Within r2SCAN, TaMo2 (space group Fmmm) is found to have a density of states within about 0.2 eV of the Fermi level of 0.504 states/eV per atom.
Within PBEsol, orthorhombic ordered Ba0.5Sr0.5RuO3 (space group Amm2) ((010) in-plane biaxial strain of +1%) is found to have a density of states within about 0.2 eV of the Fermi level of 0.644 states/eV per atom, an energy relative to the unstrained cell of 2.670 meV/atom and a mean in-plane stress, positive in tension of 3.624 GPa.
orthorhombic ordered Mg0.25Hg0.5Zn0.25O (space group Pmmm) was studied in r2SCAN+rVV10, where its density of states within about 0.2 eV of the Fermi level equals 0.126 states/eV per atom.
Within WC, tetragonal Fe2CoPd5 (space group P4/mmm) ((100) in-plane biaxial strain of -1.5%) is found to have a density of states within about 0.2 eV of the Fermi level of 0.686 states/eV per atom, a spin polarisation near the Fermi level of -56.02 % and a largest spin moment on one atom of 3.123 μB.
LiHfZr2 (space group Pmm2) (at 1.5 GPa) was studied in PBEsol, where its density of states within about 0.2 eV of the Fermi level equals 1.188 states/eV per atom.
A sheet of Ca2FeO3Cl (+2% biaxial strain in its plane) was studied in PBE (remark: doubtful), where its density of states within about 0.2 eV of the Fermi level equals 0.277 states/eV per atom, its spin polarisation near the Fermi level equals -65.31 % and its energy relative to the unstrained cell equals 6.695 meV/atom.
Within PBE, tetragonal ordered W0.2Mo0.8 (space group I4/m) ((100) biaxial strain, ε_∥ = +1.5%, ε_⊥ = 0) is found to have a density of states within about 0.2 eV of the Fermi level of 0.577 states/eV per atom.
tetragonal Sr2TiRuO6 (space group P4/mmm) ((001) in-plane biaxial strain of +3%) was studied in optB88-vdW, where its density of states within about 0.2 eV of the Fermi level equals 0.350 states/eV per atom, its energy relative to the unstrained cell equals 21.26 meV/atom and its mean in-plane stress, positive in tension equals 9.118 GPa.
orthorhombic ordered Ta0.5Nb0.5Mo (space group Pmmm) (shear strain of +4.5% between the [010] and [001] directions) was studied in LAK, where its density of states within about 0.2 eV of the Fermi level equals 0.735 states/eV per atom, its mean Fermi velocity equals 6.151 10⁵ m/s, its energy relative to the unstrained cell equals 10.76 meV/atom and its shear stress equals 4.228 GPa.
Within PBE, rock salt TiC is found to have a density of states within about 0.2 eV of the Fermi level of 0.150 states/eV per atom, a mean Fermi velocity of 5.697 10⁵ m/s, a shear modulus (Hill average) of 179.1 GPa, a Young's modulus (Hill average) of 434.4 GPa, an elastic constant C11 of 513.9 GPa and an elastic constant C12 of 120.8 GPa. Measurements on TiC (Fm-3m) find a shear modulus of 186 GPa (single crystal, 298 K, carbon-deficient, C/Ti 0.91), a Young's modulus of 462 GPa (298 K), a C11 of 500 GPa and a C12 of 110 GPa (single crystal).
tetragonal Sn4ZnTe5 (space group I4/mmm) was studied in LAK, where its density of states within about 0.2 eV of the Fermi level equals 0.079 states/eV per atom.
orthorhombic TiMoSi2 (space group Pmm2) was studied in PBE, where its density of states within about 0.2 eV of the Fermi level equals 0.461 states/eV per atom and its mean Fermi velocity equals 5.138 10⁵ m/s.
rhombohedral ordered Ta0.5Nb0.5C (space group R-3m) ((0001) in-plane biaxial strain of +3%) was studied in PW91, where its density of states within about 0.2 eV of the Fermi level equals 0.367 states/eV per atom, its mean Fermi velocity equals 6.888 10⁵ m/s, its energy relative to the unstrained cell equals 36.09 meV/atom and its mean in-plane stress, positive in tension equals 16.25 GPa.
Within PBEsol, orthorhombic SrCaZrMnO6 (space group Pmmm) (remark: doubtful) is found to have a density of states within about 0.2 eV of the Fermi level of 0.056 states/eV per atom and a spin polarisation near the Fermi level of 99.81 %.
Within LDA, hexagonal Ir3Co3Al2 (space group P-6m2) is found to have a density of states within about 0.2 eV of the Fermi level of 1.402 states/eV per atom, a spin polarisation near the Fermi level of -26.47 % and a largest spin moment on one atom of 0.498 μB.
rhombohedral FeNi (space group R-3m) was studied in r2SCAN, where its density of states within about 0.2 eV of the Fermi level equals 0.840 states/eV per atom, its mean Fermi velocity equals 3.863 10⁵ m/s, its spin polarisation near the Fermi level equals -68.15 % and its largest spin moment on one atom equals 2.781 μB. Experimentally, Fe0.5Ni0.5 (alloy, Fm-3m) has an ordered moment of 2.6 μB (for Fe, neutron diffraction and magnetometry).
CdHg3SeTe3 (space group P4/mmm) was studied in PBE, where its density of states within about 0.2 eV of the Fermi level equals 0.505 states/eV per atom.
Within PBEsol, rhombohedral ordered Sn0.25Ge0.75 (space group R3m) is found to have a density of states within about 0.2 eV of the Fermi level of 0.069 states/eV per atom.
FeBiI (space group Pmn21) was studied in PBEsol (remark: doubtful: the average over energy may be far from the value at the Fermi level itself, and can even change the other way), where its density of states within about 0.2 eV of the Fermi level equals 0.727 states/eV per atom and its spin polarisation near the Fermi level equals -48.86 %.
Sn2PbSi5 (space group Cmm2) (+2% biaxial strain in the (001) plane) was studied in LDA, where its density of states within about 0.2 eV of the Fermi level equals 0.057 states/eV per atom.
HfAgGa2 (space group P4/mmm) (-3% biaxial strain in the (001) plane) was studied in revTPSS, where its density of states within about 0.2 eV of the Fermi level equals 0.322 states/eV per atom and its mean Fermi velocity equals 7.147 10⁵ m/s.
Within PBE, monoclinic PdPt3Si4 (space group Pm) is found to have a density of states within about 0.2 eV of the Fermi level of 0.244 states/eV per atom.
Within PBEsol, monoclinic Hf4ZnSn (space group C2/m) ((001) in-plane biaxial strain of +1.5%) is found to have a density of states within about 0.2 eV of the Fermi level of 0.451 states/eV per atom, an energy relative to the unstrained cell of 4.341 meV/atom and a mean in-plane stress, positive in tension of 2.520 GPa.
Within PBEsol, monoclinic Ti3MoSi4 (space group Pm) (+3% [010] uniaxial strain) is found to have a density of states within about 0.2 eV of the Fermi level of 0.703 states/eV per atom.
theta-TaN was studied in PBEsol, where its density of states within about 0.2 eV of the Fermi level equals 0.034 states/eV per atom and its energy relative to the wurtzite structure equals -441.4 meV/atom.
Within PBE+D3, trigonal BaHg2SnO5 (space group P3m1) (remark: doubtful) is found to have a density of states within about 0.2 eV of the Fermi level of 0.107 states/eV per atom.
Within LDA, rhombohedral Ti4C3 (space group R3m) (+2% [0001] uniaxial strain) is found to have a density of states within about 0.2 eV of the Fermi level of 0.392 states/eV per atom.
trigonal ZrTa2C3 (space group P-3m1) (+1.6% [0001] uniaxial strain) was studied in PBEsol, where its density of states within about 0.2 eV of the Fermi level equals 0.292 states/eV per atom, its energy relative to the unstrained cell equals 4.057 meV/atom and its uniaxial stress, positive in tension equals 7.109 GPa.
TiNbN2 (space group Pmm2) was studied in r2SCAN, where its density of states within about 0.2 eV of the Fermi level equals 0.592 states/eV per atom, its mean Fermi velocity equals 2.851 10⁵ m/s, its shear modulus (Hill average) equals 180.6 GPa, its Young's modulus (Hill average) equals 449.9 GPa, its Poisson's ratio (Hill average) equals 0.246 and its longitudinal speed of sound in a polycrystal equals 8.883 km/s.
Within PBEsol, orthorhombic TaWMoP3 (space group Amm2) (+2.4% [100] uniaxial strain) is found to have a density of states within about 0.2 eV of the Fermi level of 0.433 states/eV per atom, an energy relative to the unstrained cell of 9.149 meV/atom and a uniaxial stress, positive in tension of 8.264 GPa.
Cr4GaInC2 (space group P-6m2) (on the lattice of Cr4GaAlC2) was studied in RPBE, where its density of states within about 0.2 eV of the Fermi level equals 0.774 states/eV per atom.
orthorhombic SrYIr4C4 (space group F222) was studied in revPBE, where its density of states within about 0.2 eV of the Fermi level equals 0.501 states/eV per atom.